{"compound": "Sc4ZrP5", "space_group": "Immm, #71", "method": "DFT (r2SCAN)", "Bader partial charge averaged over Sc sites [e]": 1.70, "Bader partial charge averaged over Zr sites [e]": 1.85, "Bader partial charge averaged over P sites [e]": -1.73}
{"compound": "CeBiNpN2", "space_group": "I4mm", "method": "DFT (r2SCAN)", "bare Drude plasma energy [eV]": 3.52, "lowest plasmon frequency [eV]": 14.87, "absorptance averaged over the solar spectrum in the opaque limit [%]": 53, "light transmittance τv of a 10 nm layer [%]": 43, "average interband contribution to Im(ε) in the 800–2500 nm range": 19}
{"compound": "Cs6K3AlSb4", "space_group": "P63/mmc, #194", "method": "r2SCAN+rVV10", "bulk modulus [GPa]": 16}
{"compound": "ordered Ba0.5Sr1.5PdO2F2", "space_group": "P4mm, #99", "method": "DFT (r2SCAN)", "free-carrier plasma frequency [eV]": 1.78, "vF,rms [×10⁵ m/s]": 2.68, "product of resistivity and mean free path [×10⁻¹⁶ Ω m²]": 64.9, "smallest principal plasma frequency [eV]": 0.02, "maximum plasma energy ħω_p [eV]": 2.18, "figure of merit ρλ along the optimal transport axis [×10⁻¹⁶ Ω m²]": 43.3}
{"compound": "SrCa6O(PO4)4", "space_group": "R-3m", "method": "DFT (r2SCAN)", "principal component of the electric field gradient at the strontium site [×10²¹ V/m²]": 6.91, "quadrupole asymmetry parameter for strontium": 0.00, "unsigned quadrupole coupling constant (QCC) of Sr [MHz]": 51.0, "position of the highest-frequency peak in the strontium NQR spectrum [MHz]": 8.50, "principal component of the electric field gradient at the calcium site [×10²¹ V/m²]": 2.61, "quadrupole asymmetry parameter for calcium": 0.50}
{"compound": "Na2CoGaO4", "space_group": "R-3m", "method": "r2SCAN+U shifted to the HSE06 gap", "real part of the refractive index at 589 nm with the electric field perpendicular to c": 2.07, "n (E ∥ c, λ = 589 nm)": 1.87}
{"compound": "Pm2GeCl2", "space_group": "R-3m, #166", "method": "hybrid DFT (HSE06)", "remark": "4f levels left out", "calculated Eg^dir [eV]": 0.83}
{"compound": "Y2ZrTe4", "space_group": "C2/m, #12", "method": "r2SCAN+rVV10", "Bader partial charge averaged over Y sites [e]": 1.74, "Bader partial charge averaged over Zr sites [e]": 1.43, "Bader partial charge averaged over Te sites [e]": -1.23}
{"compound": "VCrB", "space_group": "Pnma, #62", "method": "DFT (r2SCAN)", "volume-normalised absorption cross-section of a small spherical particle in water over 400–700 nm [μm²/μm³]": 9.3, "volume-normalised absorption cross-section of a small spherical particle in water over 700–1350 nm [μm²/μm³]": 3.8}
{"compound": "Ir2CuGa", "space_group": "Fm-3m, #225", "method": "DFT (r2SCAN)", "free-carrier plasma frequency [eV]": 6.32, "vF,rms [×10⁵ m/s]": 4.61, "product of resistivity and mean free path [×10⁻¹⁶ Ω m²]": 6.76}
{"compound": "VWPt14", "space_group": "P4/mmm, #123", "method": "DFT (r2SCAN)", "maximum sphere-projected spin moment [Bohr magnetons]": 1.41}
{"compound": "LiTlAgCl3", "space_group": "P21/m, #11", "method": "r2SCAN+rVV10", "electron band mass [mₑ]": 1.10}
{"compound": "Y3Bi2Sb", "space_group": "P-3m1, #164", "method": "r2SCAN+rVV10", "calculated band gap with SOC [eV]": 0.00}
{"compound": "In3MoO7", "space_group": "P21, #4", "method": "r2SCAN+U shifted to the HSE06 gap", "RI (long-wavelength limit)": 2.30, "ε∞": 5.28, "refractive index at a wavelength of 589 nm": 2.50, "static electronic birefringence": 0.197, "optical birefringence at 589 nm": 0.225, "threshold energy for direct absorption of 1 per micrometer [eV]": 2.20}
{"compound": "CoPt3O6", "space_group": "Cmmm", "method": "r2SCAN+U", "ΔHf [eV atom⁻¹]": -0.87}
{"compound": "Sn3S4", "space_group": "C2/m, #12", "method": "r2SCAN+rVV10", "shear elastic modulus [GPa]": 21.1, "modulus of elasticity [GPa]": 53.8, "Poisson's ratio ν": 0.27, "ρ_calc [g cm⁻³]": 4.75, "modulus of hydrostatic compression [GPa]": 34.0, "universal elastic anisotropy index": 1.5}
{"compound": "Ti2AsTe2", "space_group": "R-3m", "method": "r2SCAN+rVV10", "⟨V_Bader⟩(Ti) [Å³]": 10.6, "⟨V_Bader⟩(As) [Å³]": 24.7, "⟨V_Bader⟩(Te) [Å³]": 34.7}
{"compound": "V4Cr3Al", "space_group": "P4/mmm, #123", "method": "DFT (r2SCAN)", "Bader partial charge averaged over V sites [e]": 0.42, "Bader partial charge averaged over Cr sites [e]": -0.48, "Bader partial charge averaged over Al sites [e]": -0.21}
{"compound": "Tb3Cu4Ge4", "space_group": "Immm", "method": "DFT (r2SCAN)", "volume [Å³ per atom]": 17.5, "measured": "volume = 17.64 Å³/atom (diffraction)"}
{"compound": "BaAg2Al4", "space_group": "Cmmm", "method": "DFT (r2SCAN)", "N(EF) [per eV per atom]": 0.38}
{"compound": "Fe5Co3", "space_group": "I4/mmm, #139", "method": "DFT (r2SCAN)", "L* value": 78, "CIE a*": 1, "CIELAB b*": 1, "C*": 2}
{"compound": "Sr3Ga2Sn3", "space_group": "Cmcm, #63", "method": "DFT (r2SCAN)", "N(EF) [per eV per atom]": 0.27}
{"compound": "ordered Hf0.5Ti1.5SnC", "space_group": "P3m1, #156", "method": "DFT (r2SCAN)", "L* value": 74, "CIE a*": -1, "CIELAB b*": -1, "C*": 1}
{"compound": "K8Li3Cr4O16", "space_group": "P1, #1", "method": "r2SCAN+U", "Js [T]": 0.071, "spin polarisation P(EF) [%]": 100}